Calculated properties

AuRhSe2 (space group No. 166) / HSE06 / ρ_calc 8.679 g/cc / mean nearest-neighbour distance 2.434 angstrom / lattice parameter a 3.726 angstrom / c lattice constant 21.86 angstrom / mean distance between the rhodium site and the 6 closest atoms 2.474 angstrom
AuGaTe2 (space group I-42d) / AM05 / Hill shear modulus 18.87 GPa / Young's modulus E in the Hill approximation 50.63 GPa / C11 69.89 GPa / C12 46.69 GPa / C13 45.04 GPa / C33 66.33 GPa
Te2Se (space group No. 186), +3% uniaxial strain along [1-100] / rVV10 (remark: without LO-TO splitting) / highest Γ-point phonon frequency 174 1/cm
HgZn2CdSSe3 (space group Cm), +1.5% biaxial strain in the (001) plane / HSE06 / lowest zone-center optical phonon frequency (negative if imaginary) 32.32 1/cm
LaGaAl (space group C2/m) / PBEsol / electrical resistivity at 300 K 65.5 μΩ·cm
Ba3SrO8 (space group No. 71) / r2SCAN+D3(BJ) / hole eff. mass (directional harmonic avg.) 2.849 mₑ
InGa4P2As3 (space group R3m), +2.4% biaxial strain in the (0001) plane, other dimensions held / PBEsol / lowest zone-center optical phonon frequency (negative if imaginary) 41.69 1/cm
TiCo2Ga (space group No. 225) / HSE06 (remark: doubtful) / net magnetization 0.28 Bohr magnetons per atom; vs measured: saturation moment per atom = 0.1875 μB